First-principles data

an IrCuAl2(110) slab [#67] (4.3 Å thin film) was studied in DFT-PBEsol, where its workfunction equals 4.74 eV. a TiNb2Cu(110) slab [#99] (9.2 Å thin film) was studied in DFT (LDA), where its near-Fermi-level density of states (DOS, window half-width ≈ 0.2 eV) equals 1.098 states/eV per atom. Within SevenNet-l3i5 (machine-learned potential), a neutral vacant magnesium site in ordered Mg2Si0.25Ge0.75 [#221] (24-site supercell, all Δμ = 0 relative to the elemental phases) is found to have a formation energy E_f of 0.87 eV. Within SevenNet-0+D3(BJ) (machine-learned potential), a ZrO2(001) slab [#12] (13.0 Å thin film) is found to have a surface energy per unit area of 1.32 J m-2. When ZrO2 (amorphous) is measured, the mean surface energy is 0.7 J/m² (surface enthalpy, derived from experimental data). Within DFT-PBEsol, gallium incorporated on the indium sublattice (next to 4 Au, 3 Sb and 3 Sn) in Au4In3SnSb4 [#8] (substitution level 1/9) is found to have a near-Fermi-level density of states (DOS, window half-width ≈ 0.4 eV) of 0.363 states/eV per atom. CrPd2Au6 [#12] was studied in DFT-r2SCAN (remark: not the ground state), where its formation enthalpy equals -0.11 eV atom⁻¹. Neutral aluminum on the antimony site in ordered In0.5Al0.5As0.5Sb0.5 [#59] (32-site supercell, all Δμ = 0 relative to the elemental phases) was studied in DFT-HSE06 (remark: doubtful: it includes the strain energy of another functional's geometry), where its formation energy E_f equals 0.10 eV. Within DFT-PBEsol, an Y3Ge2(101) slab [#127] (3.7 Å thin film) is found to have a near-Fermi-level density of states (DOS, window half-width ≈ 0.2 eV) of 1.279 states/eV per atom. a FeNb2O6(001) slab [#12] (6.0 Å thin film) was studied in DFT-r2SCAN, where its theoretical electronic band gap equals 0.91 eV. In the lab, bulk FeNb2O6 (columbite, Pbcn) shows a band gap of 2.08 eV (Fe2+ to Nb5+ charge transfer). Within DFT-r2SCAN, a neutral Hg vacancy (site 1 of 4) in CdHg4S2Se3 [Imm2] (30-atom cell) is found to have an average outward relaxation of the first-neighbor shell around the defect of -0.158 Å and a maximum displacement of a host atom from its unrelaxed position of 0.254 Å. a FeCo4(10-10) slab [#164] (8.5 Å thin film) was studied in EAM (force field), where its surface energy per unit area equals 1.96 J m-2. Within DFT-r2SCAN, WTi3O8 [#5] is found to have a lattice parameter a of 5.427 Å, a b of 9.598 Å and a c lattice constant of 5.435 Å. a Na2ThF6(11-20) slab [#162] (11.3 Å thin film) was studied in DFT-HSE06, where its VBM depth below vacuum equals 9.43 eV. Within HISS+SOC, a ScBi3Se6(010) slab [#11] (4.0 Å thin film) is found to have a VBM depth below vacuum of 6.20 eV. Within DFT-r2SCAN, TiIrGe [#62] is found to have a lattice parameter a of 6.294 Å, a b of 3.944 Å, a c lattice constant of 7.363 Å, a ρ of 11.37 g/cm^3, a ⟨dNN⟩ of 2.525 Å and an average distance d_avg from Ir to the 12 nearest atoms of 2.774 Å. Experimentally, it has a = 6.267, b = 3.944, c = 7.362 Å (polycrystal, 295 K, powder XRD, on the paper's own axes). NiZnGeO4 [#63] was studied in PET-OMat-S (machine-learned potential) (remark: not the ground state), where its G_Hill equals 54.81 GPa, its E_Hill equals 144.9 GPa and its νH equals 0.322. A neutral vacant hafnium site in Ti5Hf2C2N5 [#12] (42 atoms/cell) was studied in r²SCAN+SOC, where its near-Fermi-level density of states (DOS, window half-width ≈ 0.4 eV) equals 0.291 states/eV per atom. a TaMnGe(10-10) slab [#189] (16.7 Å thin film) was studied in DFT-PBEsol, where its ⟨dNN⟩ equals 2.465 Å, its slab thickness d between the centres of the outermost atoms equals 15.47 Å and its minimum nearest-neighbour distance equals 2.334 Å. ordered Sn0.2Ge0.8S0.2Se0.8 [#160] was studied in DFT-PBEsol, where its formation enthalpy equals -0.29 eV atom⁻¹. Within DFT-PBEsol, Sc6AgTe2 [#189] is found to have a C33 of 112.2 GPa, a C44 of 54.05 GPa, a νH of 0.266, an isotropic aggregate VP of 5.038 km/s, a transverse sound velocity vt of the polycrystalline aggregate of 2.843 km/s and an elastic-constant Debye temperature TD of 336.9 K. a Mg5VO6(010) slab [#12] (9.0 Å thin film) was studied in DFT-r2SCAN, where its ⟨dNN⟩ equals 2.038 Å, its slab thickness d between the centres of the outermost atoms equals 7.363 Å and its minimum nearest-neighbour distance equals 1.961 Å. Tin incorporated on the bismuth sublattice in LuBi2O4At [#123] (substitution level 1/8) was studied in DFT-r2SCAN, where its lattice parameter a equals 3.882 Å, its c lattice constant equals 9.825 Å, its mean dopant-site bond length (CN = 4) equals 2.154 Å and its ΔV_atom/V_atom equals -0.629 %. Within DFT-PBEsol, zinc incorporated on the silver sublattice in Ag2HgO4 [#88] (substitution level 1/8) (remark: doubtful: the moment doesn't fit the electron count, so bands are partly filled on this k-mesh) is found to have a total spin moment per cell of 0.895 μ_B and a highest spin moment of any atom of 0.161 μ_B. Within DFT-HSE06, H2V2O5 [#12] is found to have a highest spin moment of any atom of 0.836 μ_B.